Simulation summary

Crystal; Symmetry; System; Functional; Result; observed
HfSnS2Te2; Cm; -; r²SCAN; "lattice constant a 14.02 Å; unit cell dimension b 7.454 Å; unit-cell parameter c 7.960 Å"; -
trigonal Hf-Ta-Nb compound HfTaNb; #156; Ti substitutional on Nb (TiNb), 1/9 substitution; r²SCAN; "lattice constant a 4.736 Å; unit-cell parameter c 2.976 Å; average nearest-neighbor distance at the 14-coordinate dopant site 3.157 Å; lattice volume change on a per-atom basis 0.090 %"; -
tetragonal lanthanum ruthenium gallium boride (LaRu2Ga2B); #123; -; r²SCAN; "lattice constant a 4.197 Å; unit-cell parameter c 5.630 Å"; -
orthorhombic Ce-Ni-Al compound CeNiAl4; #63; -; r²SCAN; "lattice constant a 4.088 Å; unit cell dimension b 15.52 Å; unit-cell parameter c 6.589 Å; theoretical density 4.873 g/cm^3; ⟨dNN⟩ 2.541 Å; average distance from Al to the nearest atom 2.488 Å"; a = 4.142, b = 15.855, c = 6.642 Å (diffraction, on the paper's own axes)
tetragonal HfSeTe; #119; Sb substitutional on Se (SbSe), 1/8 substitution; r²SCAN; "lattice constant a 7.902 Å; unit-cell parameter c 11.32 Å; average nearest-neighbor distance at the 3-coordinate dopant site 2.899 Å; lattice volume change on a per-atom basis 0.009 %"; -
hexagonal molybdenum nitride (MoN2); #187; As substitutional on N (AsN), 1/36 substitution; r²SCAN; "lattice constant a 2.926 Å; unit-cell parameter c 3.918 Å; avg. dopant–NN distance 1.686 Å; lattice volume change on a per-atom basis 2.503 %"; -
orthorhombic Nb-W-Mo compound NbW3Mo8; #65; vanadium substitutional on Mo (next to 6 Mo and 2 Nb), V doping level: 4.17%; r²SCAN; "lattice constant a 4.478 Å; unit cell dimension b 9.474 Å; unit-cell parameter c 8.934 Å; average nearest-neighbor distance at the 8-coordinate dopant site 2.729 Å; lattice volume change on a per-atom basis -0.562 %"; -
trigonal ordered Ba0.25Ca0.75Al2; #156; Hf substitutional on Ca (HfCa) (next to 12 Al, 3 Ba and 1 Ca), 1/9 substitution; GGA-PBEsol; "lattice constant a 5.683 Å; unit-cell parameter c 9.222 Å; average nearest-neighbor distance at the 16-coordinate dopant site 3.316 Å; lattice volume change on a per-atom basis -1.965 %"; -
tetragonal Ru-Ir-Zn compound Ru2Ir3Zn; #123; -; GGA-PBEsol; "lattice constant a 2.699 Å; unit-cell parameter c 11.28 Å"; -
tetragonal Co-Pd-Au compound Co2Pd9Au; #123; Ni substitutional on Co (NiCo), 1/8 substitution; GGA-PBEsol; "lattice constant a 3.841 Å; unit-cell parameter c 11.55 Å; average nearest-neighbor distance at the 12-coordinate dopant site 2.695 Å; lattice volume change on a per-atom basis -0.058 %"; -
YAuSi; -; (001) film, about 12 Å thick (on the ordered crystal's own axes); GGA-PBEsol; "lattice constant a 4.225 Å; unit cell dimension b 7.036 Å; ⟨dNN⟩ 2.688 Å; distance between the outermost atomic planes 10.45 Å"; -
open-framework Si (Si24); -; vanadium on a lattice site (site 2 of 3), 1/36 substitution; r²SCAN; "lattice constant a 3.819 Å; unit cell dimension b 10.73 Å; unit-cell parameter c 12.77 Å; average nearest-neighbor distance at the 4-coordinate dopant site 2.462 Å; lattice volume change on a per-atom basis 0.545 %"; -
Sr3MgP; Pm-3m; -; r²SCAN; lattice constant a 5.919 Å; -
trigonal yttrium indium tin bromide (YInSnBr6); #149; -; HSE; "lattice constant a 7.525 Å; unit-cell parameter c 7.155 Å"; -
trigonal HfSn2S3Se3; #156; Sb substitutional on S (SbS) (site 2 of 3), 1/12 substitution; r²SCAN+D3(BJ); "lattice constant a 3.730 Å; unit-cell parameter c 18.55 Å; average nearest-neighbor distance at the 3-coordinate dopant site 2.889 Å; lattice volume change on a per-atom basis 2.108 %"; -
Mn5Si3-type Y5Si3; -; Bi substitutional on Si (BiSi), 1/12 substitution; r²SCAN; "lattice constant a 8.510 Å; unit-cell parameter c 6.401 Å; average nearest-neighbor distance at the 11-coordinate dopant site 3.301 Å; lattice volume change on a per-atom basis 1.381 %"; -